r2SCAN gives HfZrTiN3 (Imm2) (+1.6% uniaxial strain along [100]) a lattice constant a of 3.211 Å, a lattice parameter b of 4.457 Å, a cell length c of 9.419 Å, a crystal density of 8.861 g/cm^3, a mean nearest-neighbour distance of 2.216 Å and a minimum first-shell coordination distance d_min of Zr of 2.229 Å.

PBE gives GeSi2N4 (Cc, monoclinic) (ε_biax = -0.5% in the (010) plane) a lattice constant a of 6.568 Å, a lattice parameter b of 9.452 Å, a cell length c of 5.711 Å, a crystal density of 4.225 g/cm^3, a mean nearest-neighbour distance of 1.764 Å and a minimum first-shell coordination distance d_min of Ge of 1.839 Å.

When ZnSiN2 (Pna21) is measured, a = 5.246, b = 6.28, c = 5.022 Å (powder XRD, on the paper's own axes). PBE predicts that orthorhombic ZnSiN2 (Pna21) (-1% biaxial strain in the (010) plane) has a lattice constant a of 5.230 Å, a lattice parameter b of 6.355 Å, a cell length c of 5.021 Å, a crystal density of 4.834 g/cm^3, a mean nearest-neighbour distance of 1.823 Å and a minimum first-shell coordination distance d_min of N of 1.744 Å.

PBEsol predicts that Ni6GeSi (P4/mmm, tetragonal) (ε_biax = -2% in the (001) plane) has a lattice constant a of 3.424 Å, a cell length c of 7.135 Å, a crystal density of 8.990 g/cm^3, a mean nearest-neighbour distance of 2.421 Å, a minimum first-shell coordination distance d_min of Si of 2.421 Å and a longest center-to-vertex distance in the Si coordination polyhedron of 2.441 Å.

PBEsol predicts that the copper zinc oxide CuZn2O3 (R3, rhombohedral) (at 5 gigapascals) has a lattice constant a of 5.491 Å, a cell length c of 15.59 Å, a crystal density of 5.931 g/cm^3, a mean nearest-neighbour distance of 1.933 Å and an average distance from the Cu site to its 4 nearest neighbors of 1.939 Å.

PBEsol predicts that GeSiO4 (C222_1, orthorhombic) (-1% uniaxial strain parallel to [001]) has a lattice constant a of 7.078 Å, a lattice parameter b of 7.083 Å, a cell length c of 6.943 Å, a crystal density of 3.143 g/cm^3, a mean nearest-neighbour distance of 1.649 Å and a minimum first-shell coordination distance d_min of O of 1.630 Å.

PBE gives the magnesium zinc oxide MgZnO2 (P4/mmm, tetragonal) (ε_biax = +3% in the (001) plane) a lattice constant a of 3.131 Å, a cell length c of 4.182 Å, a crystal density of 4.927 g/cm^3, a mean nearest-neighbour distance of 2.091 Å, a minimum first-shell coordination distance d_min of Mg of 2.091 Å and a longest center-to-vertex distance in the Mg coordination polyhedron of 2.214 Å.

PBEsol gives MgLaLuO4 (I4mm) (at 6 GPa) a lattice constant a of 3.757 Å, a cell length c of 11.86 Å, a crystal density of 7.980 g/cm^3, a mean nearest-neighbour distance of 2.029 Å, a minimum first-shell coordination distance d_min of O of 1.880 Å and a longest center-to-vertex distance in the O coordination polyhedron of 2.236 Å.

LDA gives GaAlIn3Y3N8 (Cm, monoclinic) a lattice constant a of 21.06 Å, a lattice parameter b of 3.256 Å, a cell length c of 5.652 Å, a crystal density of 7.058 g/cm^3, a mean nearest-neighbour distance of 2.225 Å and an angle between the a and c axes of the conventional cell of 95.33 degrees.

PBEsol predicts that the titanium bismuth iron oxide TiBiFe2O6 (R3, rhombohedral) has a lattice constant a of 5.270 Å, a cell length c of 14.06 Å, a crystal density of 6.845 g/cm^3, a mean nearest-neighbour distance of 1.984 Å, a minimum first-shell coordination distance d_min of Ti of 1.936 Å and a longest center-to-vertex distance in the Ti coordination polyhedron of 2.049 Å.

Experimentally, CdY2S4 (Fd-3m) has a = 11.172 Å (spinel) and a density of 3.94 g/cm³ (spinel, X-ray density). r2SCAN gives spinel CdY2S4 a lattice constant a of 11.25 Å, a crystal density of 3.905 g/cm^3, a mean nearest-neighbour distance of 2.617 Å, a minimum first-shell coordination distance d_min of Y of 2.737 Å and a longest center-to-vertex distance in the Y coordination polyhedron of 2.737 Å.

r2SCAN+D3(BJ) gives Al2SeS (P3m1, trigonal) (ε_biax = +3% in the (0001) plane) a lattice constant a of 3.756 Å, a cell length c of 31.72 Å, a crystal density of 2.827 g/cm^3, a mean nearest-neighbour distance of 2.405 Å, a minimum first-shell coordination distance d_min of Al of 2.364 Å and a longest center-to-vertex distance in the Al coordination polyhedron of 2.572 Å.

r2SCAN gives NbTaAsP (Imm2, orthorhombic) (+0.8% uniaxial strain parallel to [010]) a lattice constant a of 3.355 Å, a lattice parameter b of 3.442 Å, a cell length c of 11.55 Å, a crystal density of 9.453 g/cm^3, a mean nearest-neighbour distance of 2.557 Å and a minimum first-shell coordination distance d_min of Ta of 2.566 Å.

PBEsol predicts that the aluminum gallium oxide AlGaO3 (R-3, rhombohedral) (ε_biax = -3% in the (0001) plane) has a lattice constant a of 4.740 Å, a cell length c of 13.52 Å, a crystal density of 5.481 g/cm^3, a mean nearest-neighbour distance of 1.852 Å, a minimum first-shell coordination distance d_min of Al of 1.843 Å and a longest center-to-vertex distance in the Al coordination polyhedron of 1.934 Å.

PBE+D3(BJ) predicts that Hg2PI (R3m, rhombohedral) (-2.4% uniaxial strain parallel to [11-20]) has a lattice constant a of 4.397 Å, a cell length c of 23.05 Å, a crystal density of 7.364 g/cm^3, a mean nearest-neighbour distance of 2.606 Å, a minimum first-shell coordination distance d_min of Hg of 2.443 Å and a longest center-to-vertex distance in the Hg coordination polyhedron of 2.526 Å.

Measurements on CrO3 (Ama2) find a = 5.743, b = 8.557, c = 4.789 Å (diffraction, on the paper's own axes). Measurements on unstrained CrO3 (orthorhombic, Ama2) find a density of 2.81 g/cm³. r2SCAN+D3(BJ) gives CrO3 (Ama2) (+3% uniaxial strain along [100]) a lattice constant a of 5.894 Å, a lattice parameter b of 8.215 Å, a cell length c of 4.666 Å, a crystal density of 2.940 g/cm^3, a longest center-to-vertex distance in the Cr coordination polyhedron of 1.759 Å and an average Poisson strain of -0.775 %.

PBEsol gives the chromium titanium hafnium nitride CrTiHfN3 (P3m1, trigonal) (-2.4% uniaxial strain parallel to [0001]) a lattice constant a of 3.085 Å, a cell length c of 6.977 Å, a crystal density of 9.248 g/cm^3, a mean nearest-neighbour distance of 2.103 Å, a minimum first-shell coordination distance d_min of Cr of 2.044 Å and a longest center-to-vertex distance in the Cr coordination polyhedron of 2.096 Å.

PBEsol gives ZrCoN2Cl (F222, orthorhombic) a lattice constant a of 5.040 Å, a lattice parameter b of 5.246 Å, a cell length c of 11.07 Å, a crystal density of 4.849 g/cm^3, a mean nearest-neighbour distance of 1.985 Å and a minimum first-shell coordination distance d_min of Co of 1.779 Å.

r2SCAN predicts that a sheet of WAsBr has a lattice constant a of 3.290 Å, a mean nearest-neighbour distance of 2.583 Å, a separation of the outermost nuclei along the surface normal of 3.527 Å, a minimum first-shell coordination distance d_min of W of 2.565 Å and a longest center-to-vertex distance in the W coordination polyhedron of 2.619 Å.

r2SCAN predicts that RbCsSiBrI5 (Imm2, orthorhombic) (ε_biax = +1.6% in the (001) plane) has a lattice constant a of 8.198 Å, a lattice parameter b of 8.250 Å, a cell length c of 11.08 Å, a crystal density of 4.257 g/cm^3, a mean nearest-neighbour distance of 2.924 Å and a minimum first-shell coordination distance d_min of Rb of 4.009 Å.

Measurements on Ge2Sb2Te5 (P-3m1) find a = 4.25, c = 17.27 Å (selected-area electron diffraction) and a density of 6.35 g/cm³ (trigonal, single crystal, X-ray density). rev-vdW-DF2 gives hexagonal Ge2Sb2Te5 (P-3m1, trigonal) a lattice constant a of 4.276 Å, a cell length c of 17.13 Å, a crystal density of 6.285 g/cm^3, a mean nearest-neighbour distance of 3.002 Å, a minimum first-shell coordination distance d_min of Te of 2.987 Å and a longest center-to-vertex distance in the Te coordination polyhedron of 3.193 Å.

PBEsol gives the magnesium zinc sulfide MgZn3S4 (Pm-3m, cubic) (at 2.5 gigapascals) a lattice constant a of 5.019 Å, a crystal density of 4.579 g/cm^3, a mean nearest-neighbour distance of 2.510 Å, a minimum first-shell coordination distance d_min of S of 2.510 Å, a longest center-to-vertex distance in the S coordination polyhedron of 2.510 Å and a volumetric change of -2.509 %.

As measured, Al2Pt (Fm-3m) has a = 5.91 Å (fluorite, 298 K) and a density of 7.963 g/cm³ (X-ray). PBE predicts that fluorite-type Al2Pt (Fm-3m, cubic) has a lattice constant a of 5.945 Å, a crystal density of 7.874 g/cm^3, a mean nearest-neighbour distance of 2.574 Å, a minimum first-shell coordination distance d_min of Al of 2.574 Å and a longest center-to-vertex distance in the Al coordination polyhedron of 2.574 Å.

PBE predicts that the hafnium zirconium oxide Hf2Zr3O10 (R-3m, rhombohedral) (at 10 gigapascals) has a lattice constant a of 3.561 Å, a cell length c of 43.61 Å, a crystal density of 8.226 g/cm^3, a mean nearest-neighbour distance of 2.173 Å, a minimum first-shell coordination distance d_min of Zr of 2.183 Å and a longest center-to-vertex distance in the Zr coordination polyhedron of 2.195 Å.

PBEsol predicts that the tungsten molybdenum nitride W3Mo5N8 (Cm, monoclinic) has a lattice constant a of 9.852 Å, a lattice parameter b of 5.675 Å, a cell length c of 5.668 Å, a crystal density of 11.98 g/cm^3, a mean nearest-neighbour distance of 2.141 Å and an angle between the a and c axes of the conventional cell of 90.03 degrees.

PBE+U gives the copper aluminum vanadium oxide Cu3Al3VO8 (R-3m, rhombohedral) a lattice constant a of 5.810 Å and a cell length c of 15.38 Å.

PBEsol gives InGa2Al2N5 (Cm) (+0.8% uniaxial strain along [001]) a lattice constant a of 16.72 Å, a lattice parameter b of 3.195 Å, a cell length c of 4.567 Å, a crystal density of 5.352 g/cm^3, a mean nearest-neighbour distance of 1.928 Å and a minimum first-shell coordination distance d_min of In of 2.121 Å.

Experiment gives unstrained HfO2 (tetragonal, P42/nmc) a density of 10.01 g/cm³ (theoretical density). PBEsol predicts that the hafnium oxide HfO2 (P4_2/nmc, tetragonal) (ε_biax = +1.5% in the (001) plane) has a lattice constant a of 3.605 Å, a cell length c of 5.102 Å, a crystal density of 10.54 g/cm^3, a mean nearest-neighbour distance of 2.072 Å, a minimum first-shell coordination distance d_min of Hf of 2.072 Å and a longest center-to-vertex distance in the Hf coordination polyhedron of 2.072 Å.

PBEsol gives Na3Li2F5 (R-3m) a lattice constant a of 3.094 Å, a cell length c of 38.37 Å, a crystal density of 2.786 g/cm^3 and a mean nearest-neighbour distance of 2.168 Å.

PBE+D3(BJ) predicts that CoSnH3 (Cmcm) (+1.5% uniaxial strain along [001]) has a lattice constant a of 3.222 Å, a lattice parameter b of 13.17 Å, a cell length c of 4.753 Å, a crystal density of 5.950 g/cm^3, a mean nearest-neighbour distance of 1.482 Å and a minimum first-shell coordination distance d_min of Co of 1.592 Å.

PBEsol predicts that an ultrathin sheet of BiSbSe3 has a lattice constant a of 4.048 Å, a mean nearest-neighbour distance of 2.844 Å and a separation of the outermost nuclei along the surface normal of 6.917 Å.

PBE predicts that Ni3IrGe2Si2 (Pm, monoclinic) has a lattice constant a of 5.347 Å, a lattice parameter b of 3.439 Å, a cell length c of 5.923 Å, a crystal density of 8.686 g/cm^3, a mean nearest-neighbour distance of 2.345 Å and an angle between the a and c axes of the conventional cell of 90.02 degrees.